Computed values

## VW₄Si₃ (I4/mcm, No. 140), (100)-oriented surface, 9.6 Å thick film
HSE06 results
density of states N(E) averaged over approximately E_F ± 0.2 eV: 0.506 states/eV per atom

## Y2Au2Pb, (100) film, about 8 Å thick, with Cd for the outermost Au
r2SCAN results
WF: 3.56 eV

## Mn2FeCo (I-4m2), (100) surface, 3.5 Å film
r2SCAN results
WF: 3.64 eV

## La₅Ag₄Cu (P4/mmm, No. 123), (101)-oriented surface, 14.5 Å thick film
BEEF-vdW results
remark: doubtful: it includes the strain energy of another functional's geometry
γ_surf: 0.97 J m-2

## AgBi3O4Br2 (Amm2), Ge substituting for Bi (site 2 of 3), 1 in 9
PBE0-1/3 results
theoretical largest spacing between adjacent energy levels near the Fermi level: 3.075 eV
theoretical energy gap between occupied and unoccupied states: 3.075 eV
total spin magnetic moment of the cell: 1 Bohr magnetons
highest spin moment of any atom: 0.370 Bohr magnetons

## Pb₃Zr₂TiO₉ (P3m1, No. 156), neutral oxygen-site vacancy (V(O)) (next to 1 Ti and 1 Zr), calculated in a cell of 30 atoms
HSE06 results
theoretical largest spacing between adjacent energy levels near the Fermi level: 1.878 eV
theoretical energy gap between occupied and unoccupied states: 1.183 eV

## Cd₅ZnS₂Te₄ (P1, No. 1), phosphorus atom occupying a tellurium lattice site (P(Te)) (site 3 of 4), site fraction 1/8
HSE06 results
remark: doubtful: it includes the strain energy of another functional's geometry
substitutional energy: 1.95 eV

## Ti₂TaRu₆Al₃ (P3̄m1, No. 164), neutral titanium-on-aluminum antisite defect (Ti(Al)) (site 1 of 2), vs. pure elements, 36 atoms/cell
PBEsol results
E_f: -0.18 eV

## L12 MnPt₃ (Pm3̄m, No. 221)
r2SCAN results
density of states N(E) averaged over approximately E_F ± 0.4 eV: 0.661 states/eV per atom
DOS spin polarization near E_F: 13.96 %
highest spin moment of any atom: 3.982 Bohr magnetons
lab value: ordered moment = 3.64 μB (Cu3Au type, for Mn)

## AgAl (P2₁/m, No. 11), (001)-oriented surface, 19.9 Å thick film
r2SCAN+D3(BJ)-ATM+SOC results
remark: doubtful: it includes the strain energy of another functional's geometry
γ_surf: 1.19 J m-2

## VTlF₂ (R3̄m, No. 166), (112̄0)-oriented surface, 8.2 Å thick film
HSEsol results
highest spin moment of any atom: 2.433 Bohr magnetons

## NbPd₂Al₃ (P4/mmm, No. 123), manganese atom occupying a niobium lattice site (Mn(Nb)), site fraction 1/4
r2SCAN results
substitutional energy: 0.40 eV

## HfTiNi₂ (R3̄m, No. 166), (112̄0)-oriented surface, 8.3 Å thick film
HSEsol results
remark: doubtful: it includes the strain energy of another functional's geometry
γ_surf: 2.20 J m-2

## Pt₄PdCu₇ (P3̄m1, No. 164)
r2SCAN-L results
remark: doubtful: it includes the strain energy of another functional's geometry
formation energy per atom: -0.11 eV per atom

## HfZr₂N (Immm, No. 71), (100)-oriented surface, 9.9 Å thick film
PBEsol results
γ_surf: 2.41 J m-2

## ScHf₄Rh₅ (P4/mmm, No. 123), (101)-oriented surface, 6.3 Å thick film
r2SCAN results
mean nearest-neighbour (NN) spacing: 2.592 angstrom
extent of the slab's atomic coordinates along the surface normal: 5.481 angstrom
minimum distance between any two atoms: 2.513 angstrom

## Zn₄Ga₅Al₂ (C2/m, No. 12), (100)-oriented surface, 10.4 Å thick film
PBEsol results
theoretical E_g: 0.00 eV

## CdHgS2, (100) film, about 10 Å thick ({110} on the underlying cubic axes), with Se for the outermost S
sX-LDA results
theoretical smallest valence-to-conduction band gap at the same k-point: 1.463 eV

## HfO₂ (P4₂/nmc, No. 137), (100)-oriented surface, 5.3 Å thick film
WC results
remark: doubtful: the cell's symmetry or starting geometry may have kept it from a lower structure
VBM depth below vacuum: 4.71 eV

## BeP₂ (P4₁2₁2, No. 92), (001)-oriented surface, 17.0 Å thick film
HSEsol results
remark: doubtful: it includes the strain energy of another functional's geometry
γ_surf: 0.88 J m-2

## Ca₂VN₃ (Cmc2₁, No. 36), neutral nitrogen self-interstitial (Nᵢ), calculated in a cell of 36 atoms
HSE06 results
theoretical largest spacing between adjacent energy levels near the Fermi level: 2.389 eV
theoretical energy gap between occupied and unoccupied states: 2.389 eV
total spin magnetic moment of the cell: 1 Bohr magnetons
highest spin moment of any atom: 0.250 Bohr magnetons

## CaCu₃Si₄O₁₂ (Im3̄, No. 204)
MACE-MPA-0 (machine-learned potential) results
mean atomic volume: 8.7 Å³/atom

## MnGeO₃ (C2/c, No. 15)
HSE06 results
remark: not the ground state
highest spin moment of any atom: 4.437 Bohr magnetons
lab value: ordered moment = 4.29 μB (for Mn, 4 K, neutron powder diffraction)

## Co2Pt2Ni3 (I4/mmm), (001) surface, 12.2 Å film
r2SCAN results
mean nearest-neighbour (NN) spacing: 2.482 angstrom
extent of the slab's atomic coordinates along the surface normal: 9.937 angstrom
minimum distance between any two atoms: 2.422 angstrom